Simulation summary

crystal, symmetry, case, method, remark, result, lab value
CdLiO4P, "I-4, no. 82", +1.6% biaxial strain in the (110) plane, GW (G0W0@PBE), -, computed electronic band gap 5.42 eV, -
high-temperature tetragonal niobyl phosphate, -, -1% biaxial strain in the (001) plane, PET-OMat-S (machine-learned potential), -, lowest zone-center optical phonon frequency (negative if imaginary) 39.14 cm-1, -
PdIn, Pm-3m, at 2.5 GPa, PBEsol, -, electronic DOS in a window of about ±0.2 eV centered on the Fermi energy 0.339 states/eV per atom; mean Fermi velocity ⟨vF⟩ 10.62 10⁵ m/s; melting point 1437 K, "PdIn (CsCl type, Pm-3m) at ambient pressure: melting point 1558 K"
WS2, -, "sheet, +0.75% biaxial strain in its plane", PBEsol, -, lowest zone-center optical phonon frequency (negative if imaginary) 293.1 cm-1, -
tetragonal caesium superoxide, -, -2% biaxial strain in the (001) plane, SevenNet-l3i5 (machine-learned potential), without LO-TO splitting, maximum zone-center phonon frequency (no LO-TO splitting) 1113 cm-1, "unstrained CsO2 (I4/mmm): highest zone-centre phonon 1136 cm⁻¹ (single crystal, Raman)"
Al2HfO6Sr, "R32, no. 155", at 4 GPa, rVV10, -, computed electronic band gap 3.84 eV, -
Na, Im-3m, -, LDA, -, electronic DOS in a window of about ±0.2 eV centered on the Fermi energy 0.432 states/eV per atom; mean Fermi velocity ⟨vF⟩ 10.96 10⁵ m/s; polycrystalline shear modulus in the Voigt-Reuss-Hill approximation 3.03 GPa; VRH Young's modulus 8.19 GPa; elastic stiffness c11 10.20 GPa; elastic stiffness c12 8.76 GPa, "shear modulus 2.53 GPa (bcc, 298 K), Young's modulus 6.8 GPa (bcc), C11 7 GPa (bcc, single crystal, 298 K), C12 6.2 GPa (bcc, 298 K)"
SeTeW, -, ultrathin sheet, r2SCAN, -, computed direct band gap 1.423 eV, -